DFT results

C2 N4 Si1 (space group Pn-3m), chlorine substituting for nitrogen, site fraction 1/16
functional: DD-r2SCANH
computed maximum gap around the Fermi energy: 7.176 eV
computed energy of the lowest unoccupied state relative to the highest occupied state: 7.176 eV

C1 Cu4 Se7 Sn2 Zn2 (space group Cm), middle dopant pair
functional: HSE06
computed maximum gap around the Fermi energy: 0.335 eV
computed energy of the lowest unoccupied state relative to the highest occupied state: 0.000 eV

caesium tetrafluoroborate (space group Pnma), radium substituting for cesium, site fraction 1/4
functional: B3PW91
computed maximum gap around the Fermi energy: 8.207 eV
computed energy of the lowest unoccupied state relative to the highest occupied state: 0.000 eV

Au1 Sb1 Sn1 Te3 (space group P21/m), bismuth substituting for tellurium (next to 3 Au, 1 Sb and 2 Sn), site fraction 1/12
functional: HSE06
computed maximum gap around the Fermi energy: 0.305 eV
computed energy of the lowest unoccupied state relative to the highest occupied state: 0.000 eV

Bi2 Mn1 S4 (space group P-1)
functional: MS0
remark: not the ground state
computed maximum gap around the Fermi energy: 1.127 eV
computed energy of the lowest unoccupied state relative to the highest occupied state: 1.127 eV

K2 Na1 O9 Ta3 (space group P-3m1), neutral tantalum vacancy (site 1 of 2), 45-atom supercell
functional: r2SCAN+D3(BJ)-ATM
computed maximum gap around the Fermi energy: 1.432 eV
computed energy of the lowest unoccupied state relative to the highest occupied state: 0.000 eV

calcium orthostannate (space group Pbam), molybdenum substituting for calcium, site fraction 1/8
functional: HSE06
remark: doubtful: the moment doesn't fit the electron count, so bands are partly filled on this k-mesh
computed maximum gap around the Fermi energy: 1.801 eV
computed energy of the lowest unoccupied state relative to the highest occupied state: 0.000 eV
net μ_spin per cell: 2.778 Bohr magnetons
largest atomic spin magnetic moment: 2.448 Bohr magnetons
observed: undoped Ca2SnO4 (Pbam): band gap 5.05 eV

Ba2ZrSnO6 (space group Fm-3m), neutral Zr-on-Sn antisite, 40-atom cell
functional: evGW@r2SCAN
computed maximum gap around the Fermi energy: 6.017 eV
computed energy of the lowest unoccupied state relative to the highest occupied state: 6.017 eV
observed: undoped BaZr0.5Sn0.5O3 (alloy, Pm-3m): band gap 4.2 eV (UV-vis diffuse reflectance at room temperature)

Cd4 Hg1 Se1 Te4 (space group Cm), neutral cadmium vacancy (next to 1 Se and 3 Te), 30-atom supercell
functional: r²SCAN
computed maximum gap around the Fermi energy: 0.779 eV
computed energy of the lowest unoccupied state relative to the highest occupied state: 0.000 eV

Ge2 N4 Sn1 (space group I-42d), neutral tin antisite on the germanium site, 28-atom supercell
functional: DD-PBE0
computed maximum gap around the Fermi energy: 2.539 eV
computed energy of the lowest unoccupied state relative to the highest occupied state: 2.539 eV

Ba2 O6 Sc1 Ta1 (space group P4/mmm), neutral oxygen vacancy (next to 2 Ta), 40-atom supercell
functional: GGA-PBEsol
computed maximum gap around the Fermi energy: 2.086 eV
computed energy of the lowest unoccupied state relative to the highest occupied state: 0.659 eV
observed: undoped Ba2 O6 Sc1 Ta1 (Fm-3m): band gap 4.66 eV (powder, diffuse reflectance)

Br4 K1 Pd1 Rb1 (space group Pmmm), barium substituting for rubidium, site fraction 1/8
functional: AM05
computed maximum gap around the Fermi energy: 1.152 eV
computed energy of the lowest unoccupied state relative to the highest occupied state: 0.000 eV